Computed values

Crystal  Space group  System  Theory  Remark  Result  expt.
post-perovskite CaIrO3  -  -  r2SCAN0  in its own antiferromagnetic order  magnetic moment 0.0 μ_B/atom  saturation moment per atom = 0.008 μB (polycrystal, 5 K, SQUID magnetometry)
monoclinic KPb2Cl5  P2_1/c  -  AM05  it relaxed far from the starting structure; without LO-TO splitting  highest phonon wavenumber at q = 0 (without LO–TO splitting) 208 cm^-1  -
monoclinic TiCl4  P2_1/c  -  optB88-vdW  -  E_f -1.8 eV atom⁻¹  -
hexagonal Lu5In3  P6_3/mcm  -  rVV10  -  volume 27 Å³/atom  -
rocksalt SnTe  -  -  BLYP  -  electronic dielectric constant 38.1  electronic permittivity = 45
cubic HgF2  Fm-3m  -  r2SCAN0  -  E_f -1.7 eV atom⁻¹  formation enthalpy = -105 kcal/mol (298 K)
CrP4  C2/c  -  HSE06+D3  -  a-axis length 5.113 Å; unit-cell edge length b 10.706 Å; c-axis length 5.817 Å; ∠(a, c) 111.08 °  a = 5.191, b = 10.76, c = 5.771 Å (on the paper's own axes)
scheelite-type SrMoO4  -  -  rVV10  -  a-axis length 5.443 Å; c-axis length 12.076 Å  a = 5.394, c = 12.02 Å (tetragonal)
gamma-CuI  F-43m  lattice parameters and atomic positions from r2SCAN+rVV10  HSE06  -  computed smallest direct gap 2.72 eV  band gap = 3.1 eV (γ, direct)
MoSi2-type OsAl2  -  -  HSE06, corrected for spin-orbit coupling  -  E_f -0.7 eV atom⁻¹  -
Ba3GeS5  Pnma  -  HSE06  -  E_f -1.8 eV atom⁻¹  -
monoclinic AlVTe2O8  P2_1/c  -  PBE0  -  a-axis length 8.222 Å; unit-cell edge length b 4.836 Å; c-axis length 17.659 Å; ∠(a, c) 112.31 °  a = 7.935 Å (298 K, X-ray diffraction, on the paper's own axes)
211 MAX phase Cr2AlC  -  -  BLYP  -  bulk modulus B 154 GPa  bulk modulus = 165 GPa (MAX phase)
otavite (CdCO3)  R-3c  -  rev-vdW-DF2  -  bulk modulus B 99 GPa  bulk modulus = 97 GPa
spinel CoCr2O4  Fd-3m  -  r2SCAN+rVV10  -  magnetic moment 0.4 μ_B/atom  saturation moment per atom = 0.0257 μB (spinel)
chalcopyrite AgGaSe2  -  -  optB88-vdW  -  volume 26 Å³/atom  volume = 24.42 Å³/atom (diffraction)